- MgCd4STe4 in Cm: DFT-r2SCAN lattice constant a 15.01 Å, lattice constant b 4.533 Å, lattice constant c 11.09 Å
- WC-type NbN in P-6m2: DFT-PBE lattice constant a 2.960 Å, lattice constant c 2.881 Å [lab value: a = 2.95 Å (WC type, Nb-rich limit of homogeneity range)]
- monoclinic MoAg in P2_1/m, W atom occupying a Mo lattice site, substitution level 1/16: DFT-PBEsol lattice constant a 2.700 Å, lattice constant b 4.087 Å, lattice constant c 5.817 Å, mean distance from the doped site to its 12 nearest neighbours 2.835 Å, change in volume per atom 0.038 %
- hexagonal manganese bismuthide in P6_3/mmc: DFT (LDA) lattice constant a 4.138 Å, lattice constant c 5.493 Å [lab value: a = 4.26, c = 6.08 Å (NiAs type)]
- ZrTa2C3 in Immm: DFT-PBE lattice constant a 3.208 Å, lattice constant b 4.548 Å, lattice constant c 9.642 Å, density 11.55 g/cm³, mean distance to the nearest neighbour 2.249 Å, shortest distance between two atoms 2.239 Å
- tetragonal K2Ga3 in I4/mmm: DFT (LDA) lattice constant a 5.985 Å, lattice constant c 14.16 Å [lab value: a = 6.138, c = 14.815 Å (X-ray diffraction)]
- orthorhombic Pt3Au in Cmmm, Ag atom occupying a Pt lattice site (next to 2 Au and 10 Pt), 16.7% Ag-doped: DFT-PBEsol lattice constant a 5.580 Å, lattice constant b 8.000 Å, lattice constant c 2.797 Å, mean distance from the doped site to its 12 nearest neighbours 2.805 Å, change in volume per atom 0.958 %
- ScVB4 in Pmmm: DFT-PBE lattice constant a 3.051 Å, lattice constant b 3.277 Å, lattice constant c 5.294 Å
- monoclinic InGaAlN3 in Cm, Ge atom occupying an In lattice site (site 2 of 2), substitution level 1/6: DFT-PBE lattice constant a 12.18 Å, lattice constant b 3.283 Å, lattice constant c 7.816 Å, mean distance from the doped site to its 4 nearest neighbours 1.907 Å, change in volume per atom -1.258 %
- orthorhombic ScAlTa2O8 in Imm2, P atom occupying an O lattice site (site 1 of 4), substitution level 1/24: DFT-PBE lattice constant a 6.786 Å, lattice constant b 6.654 Å, lattice constant c 6.234 Å, mean distance from the doped site to its 3 nearest neighbours 2.409 Å, change in volume per atom 3.034 %
- orthorhombic Fe2CoPt in Pmm2, Ag atom occupying a Pt lattice site (next to 3 Co, 8 Fe and 3 Pt), substitution level 1/6: DFT-PBE lattice constant a 2.799 Å, lattice constant b 5.731 Å, lattice constant c 9.582 Å, mean distance from the doped site to its 14 nearest neighbours 2.766 Å, change in volume per atom 0.476 %
- trigonal Ga2AlPSb2 in P3m1, Ge atom occupying an Al lattice site, substitution level 1/4: DFT-PBEsol lattice constant a 4.198 Å, lattice constant c 10.26 Å, mean distance from the doped site to its 4 nearest neighbours 2.663 Å, change in volume per atom 0.625 %
- PdTeSe in P3m1: DFT-PBEsol lattice constant a 3.906 Å, lattice constant c 4.866 Å
- trigonal GeSi9C2 in P3m1, As atom occupying a Si lattice site (site 2 of 9), 11.1% As-doped: DFT-PBE lattice constant a 3.611 Å, lattice constant c 18.68 Å, mean distance from the doped site to its 4 nearest neighbours 2.413 Å, change in volume per atom 0.261 %
- monoclinic Hf2TiNbN4 in P2/m, Ta atom occupying a Hf lattice site (site 2 of 2), substitution level 1/8: DFT-PBE lattice constant a 5.397 Å, lattice constant b 3.147 Å, lattice constant c 5.457 Å, mean distance from the doped site to its 6 nearest neighbours 2.204 Å, change in volume per atom -0.569 %
- trigonal In4PAsSb2 in P3m1, with -0.75% equibiaxial strain parallel to (0001) in the ordered crystal's frame: DFT-PBEsol lattice constant a 4.369 Å, lattice constant c 14.60 Å
- NbWS4 in Cm: r2SCAN+D3(BJ) lattice constant a 12.22 Å, lattice constant b 3.255 Å, lattice constant c 5.650 Å, density 6.061 g/cm³, mean distance to the nearest neighbour 2.416 Å, β of the conventional cell 98.97 °
- rhombohedral GeSb2Se2Te2 in R3m: rev-vdW-DF2 lattice constant a 4.154 Å, lattice constant c 39.73 Å
- sinoite (disilicon dinitride oxide), Cl atom occupying an O lattice site, substitution level 1/6: DFT-PBEsol lattice constant a 9.264 Å, lattice constant b 5.525 Å, lattice constant c 4.864 Å, mean distance from the doped site to its 2 nearest neighbours 2.212 Å, change in volume per atom 3.721 %
- trigonal InGaSe2 in P3m1: PBE+D3(BJ) lattice constant a 3.897 Å, lattice constant c 16.29 Å, density 5.309 g/cm³, mean distance to the nearest neighbour 2.571 Å, mean spacing of the layers 8.145 Å
- TiSTe, Cl atom occupying a S lattice site in a sheet, in-plane biaxial strain ε = +3%, substitution fraction 1/12: DFT-PBEsol lattice constant a 3.626 Å, height between the outermost atoms 3.090 Å, mean distance from the doped site to its 3 nearest neighbours 2.566 Å, change in area per atom 0.000 %
- monoclinic Zr2Ti3N5 in C2/m: DFT-r2SCAN lattice constant a 10.32 Å, lattice constant b 3.108 Å, lattice constant c 7.613 Å
- CoPtNi in P3m1: DFT-PBE lattice constant a 2.659 Å, lattice constant c 6.300 Å
- hP12-tungsten diboride in P6_3/mmc, C atom occupying a B lattice site (site 2 of 3), 3.12% C-doped: DFT-r2SCAN lattice constant a 3.002 Å, lattice constant c 14.04 Å, mean distance from the doped site to its 3 nearest neighbours 1.685 Å, change in volume per atom -0.248 %